First-principles data

r²SCAN predicts that rhombohedral Rb2NaSc3F12 [No. 166] has a calculated smallest direct gap of 7.09 eV. HSE06 gives CdICl2 [P-1] a calculated smallest direct gap of 1.51 eV, a calculated band-gap energy (incl. SOC) of 1.43 eV and a calculated lowest direct energy gap with spin–orbit effects of 1.43 eV. HSE06 gives monoclinic Na2SrThCl8 [No. 10] a calculated smallest direct gap of 5.22 eV, a calculated band-gap energy (incl. SOC) of 5.21 eV and a calculated lowest direct energy gap with spin–orbit effects of 5.21 eV. HSE06 predicts that orthorhombic K3PaSe4 [No. 65] has a calculated smallest direct gap of 2.48 eV, a calculated band-gap energy (incl. SOC) of 2.01 eV and a calculated lowest direct energy gap with spin–orbit effects of 2.30 eV. HSE06 gives monoclinic BaS2F10 [No. 15] a calculated smallest direct gap of 6.39 eV and a calculated band-gap energy (incl. SOC) of 6.39 eV. HSE06 predicts that orthorhombic Ba2BiFeO5 [No. 36] has a calculated smallest direct gap of 3.49 eV and a calculated band-gap energy (incl. SOC) of 3.28 eV. HSE06 predicts that RbU2O5F [P4/mmm] has a calculated smallest direct gap of 3.78 eV. HSE06 gives orthorhombic CuGaTeSe [No. 24] a calculated smallest direct gap of 1.23 eV, a calculated band-gap energy (incl. SOC) of 1.05 eV and a calculated lowest direct energy gap with spin–orbit effects of 1.05 eV. Experimentally, CuGaTeSe (I-42d) has a band gap of 1.5 eV (film, optical transmittance and reflectance) and a band gap of 1.4 eV (film, optical transmittance and reflectance). HSE06 gives Ta(PO4)2 [Pnma] a calculated smallest direct gap of 1.07 eV and a calculated band-gap energy (incl. SOC) of 1.07 eV. HSE06 gives potassium Kurrol's salt (KPO3) [P21/c] a calculated smallest direct gap of 7.01 eV and a calculated band-gap energy (incl. SOC) of 7.01 eV. HSE06 gives triclinic BaVF6 [No. 2] a calculated smallest direct gap of 3.35 eV. HSE06 predicts that tetragonal Cs4AuBrF2 [No. 139] has a calculated smallest direct gap of 3.54 eV, a calculated band-gap energy (incl. SOC) of 3.23 eV and a calculated lowest direct energy gap with spin–orbit effects of 3.23 eV. GW (G0W0 from r²SCAN) predicts that skippenite (Bi2TeSe2) [R-3m] has a calculated smallest direct gap of 1.16 eV, a quasiparticle residue at the top of the valence band of 0.75, a QP renormalization factor Z_CBM of 0.78, a calculated band-gap energy (incl. SOC) of 0.23 eV and a calculated lowest direct energy gap with spin–orbit effects of 0.23 eV. When Bi2TeSe2 (alloy, R-3m) is measured, the band gap is 0.25 eV (ARPES at 10-80 K). HSE06 gives tetragonal KPtPS4 [No. 140] a calculated smallest direct gap of 2.98 eV, a calculated band-gap energy (incl. SOC) of 2.78 eV and a calculated lowest direct energy gap with spin–orbit effects of 2.94 eV. HSE06 gives SnRuSbO6 [P42nm] a calculated smallest direct gap of 1.63 eV. HSE06 gives triclinic Rb2Li2SiO4 [No. 2] a calculated smallest direct gap of 5.83 eV and a calculated band-gap energy (incl. SOC) of 5.73 eV. r²SCAN gives orthorhombic AgCuZrSe3 [No. 63] a calculated smallest direct gap of 0.43 eV. r²SCAN+U gives Ca3Cu2O4Cl2 [I4/mmm] a calculated smallest direct gap of 2.00 eV. HSE06 predicts that Fr3Na(O2)4 [I-42m] has a calculated smallest direct gap of 2.53 eV and a calculated band-gap energy (incl. SOC) of 2.50 eV. HSE06 gives tetragonal B2AsP [No. 115] a calculated smallest direct gap of 2.00 eV and a calculated band-gap energy (incl. SOC) of 1.76 eV. HSE06 gives monoclinic Cs2Bi2US6 [No. 12] a calculated smallest direct gap of 2.70 eV. HSE06 predicts that tetragonal Sr2SeO5 [No. 107] has a calculated smallest direct gap of 3.82 eV and a calculated band-gap energy (incl. SOC) of 3.82 eV. HSE06 gives monoclinic C5H11N [No. 14] a calculated smallest direct gap of 5.81 eV and a calculated band-gap energy (incl. SOC) of 5.72 eV. r²SCAN+rVV10 gives monoclinic Tl3ErBi2Se6 [No. 12] (remark: 4f levels left out) a calculated smallest direct gap of 1.37 eV. HSE06 predicts that Sr2La2CoFeO8 [Pm] has a calculated smallest direct gap of 1.74 eV. HSE06 gives monoclinic Sr4GeTeI2 [No. 10] a calculated smallest direct gap of 0.56 eV, a calculated band-gap energy (incl. SOC) of 0.55 eV and a calculated lowest direct energy gap with spin–orbit effects of 0.55 eV. HSE06 gives monoclinic K3Pr2TmTe6 [No. 12] (remark: 4f levels left out) a calculated smallest direct gap of 2.48 eV, a calculated band-gap energy (incl. SOC) of 1.60 eV and a calculated lowest direct energy gap with spin–orbit effects of 2.36 eV. HSE06 predicts that monoclinic Cs2GeSe4 [No. 12] has a calculated smallest direct gap of 2.66 eV and a calculated band-gap energy (incl. SOC) of 2.54 eV. r²SCAN gives monoclinic Ba4Ru3PoO12 [No. 12] a calculated smallest direct gap of 0.50 eV and a calculated band-gap energy (incl. SOC) of 0.38 eV. HSE06 gives tetragonal Ca3Fe2O6 [No. 139] a calculated smallest direct gap of 3.71 eV. r²SCAN+rVV10 predicts that Na2InAcI6 [R3] has a calculated smallest direct gap of 3.34 eV and a calculated band-gap energy (incl. SOC) of 3.07 eV. r²SCAN+rVV10 gives triclinic Rb2SbCl3F2 [No. 2] a calculated smallest direct gap of 3.26 eV and a calculated band-gap energy (incl. SOC) of 3.17 eV.